Calculated properties

ordered Hg0.5Cd0.5S (P3m1), cell parameters taken from HgZnS2
functional: PET-OMat-S (machine-learned potential)
elastic constant C44: 8.22 GPa

La2NiSnO6 (P21/c), +0.5% biaxial strain in the (001) plane
functional: r2SCANh
calculated band gap E_g: 3.98 eV

Ge2Si (C2/m), (001) biaxial strain, ε = +0.5%
functional: PBEsol
d_max from Si to its first coordination shell: 2.419 Å
strain along the (001) plane normal: -0.312 %

intermetallic CoNiCu2 (Pmm2), under uniaxial strain of +1.5% in the [001] direction, other dimensions fixed
functional: PBE
calculated band gap E_g: 0.00 eV

Sb2SSeI2, 2D slab
functional: PBE+D3(BJ)
electron effective mass m*: 0.47 m₀

intermetallic Fe7Ni (Im-3m), (111) biaxial strain, ε = -0.8%
functional: PBE
V/N: 11.6 Å³ per atom

Ga3AlN2AsP (Cm), (010) biaxial strain, ε = +0.75%
functional: LDA
unit-cell parameter a: 7.103 Å
cell length b: 6.975 Å
c-axis lattice parameter: 4.998 Å
mass density: 4.964 g/cm³
mean nearest-neighbour distance: 2.074 Å
distance from nitrogen to the closest atom in its first coordination shell: 1.944 Å

L12 Fe3Ga (Pm-3m), +3% uniaxial strain along [001]
functional: r2SCAN
net magnetic moment μ: 1.81 μ_B/atom

PbSiP2 (R3m)
functional: MACE-MPA-0 (machine-learned potential)
remark: doubtful: it includes the strain energy of another functional's geometry
ΔH_f: 0.09 eV/atom

zinc iron oxide ZnFeO2 (P4/mmm)
functional: r2SCAN
V/N: 9.8 Å³ per atom

BiSb3Te6, 2D slab, strained +3% along both in-plane axes
functional: RPBE+D3
hole effective mass (harmonic mean over directions): 0.607 m₀

ordered AlSe0.5S0.5, 2D slab
functional: PBE
mean nearest-neighbour distance: 2.402 Å
thickness between the outermost atoms: 4.827 Å
unit-cell parameter a: 3.681 Å
average nearest-neighbor distance at the 4-coordinate Al site: 2.450 Å

GeC4 (R3m)
functional: PET-OMat-S (machine-learned potential)
ΔH_f: 0.77 eV/atom

tantalum niobium carbide TaNb2C3 (Immm), (001) biaxial strain, ε = -1%
functional: LDA
lowest optical phonon frequency at Γ (imaginary shown as negative): 143.6 1/cm

MgSiO3 (R32)
functional: PBEsol
V/N: 8.7 Å³ per atom
measured: MgSiO3 (Pbca): volume 10.42 Å³/atom (diffraction)

Ga3Nb3N8 (Pm)
functional: rVV10
calculated band gap E_g: 1.60 eV

intermetallic AgNi2Al (F-43m), 3 GPa
functional: LDA
D(E) averaged from about 0.2 eV below to about 0.2 eV above E_F: 0.548 states/eV per atom
mean Fermi speed: 5.856 10⁵ m/s

bismuth ruthenium oxide BiRuO3 (R3c), (0001) biaxial strain, ε = +1%
functional: PBE
D(E) averaged from about 0.2 eV below to about 0.2 eV above E_F: 0.692 states/eV per atom
E(ε) − E(0): 2.291 meV per atom
average in-plane stress (tensile positive): 3.159 GPa

ruthenium nickel silicide Ru2NiSi6 (I4/mmm), cell parameters taken from Co2NiSi6
functional: PBEsol
D(E) averaged from about 0.2 eV below to about 0.2 eV above E_F: 0.403 states/eV per atom

TiSiO4 (Cmmm)
functional: PBE
calculated band gap E_g: 1.12 eV

In2GaAlO6 (P-6m2)
functional: PBE
calculated min. direct gap: 2.208 eV

yttrium scandium nitride Y2Sc3N5 (R-3m)
functional: PET-OMAD-S (machine-learned potential)
lowest optical phonon frequency at Γ (imaginary shown as negative): 111.8 1/cm

MgSiPAs (R3m)
functional: LDA
D(E) averaged from about 0.2 eV below to about 0.2 eV above E_F: 0.368 states/eV per atom
mean Fermi speed: 3.406 10⁵ m/s

ordered InP0.75As0.25 (Pmm2)
functional: LDA
remark: without LO-TO splitting
highest Γ-point phonon frequency: 333 1/cm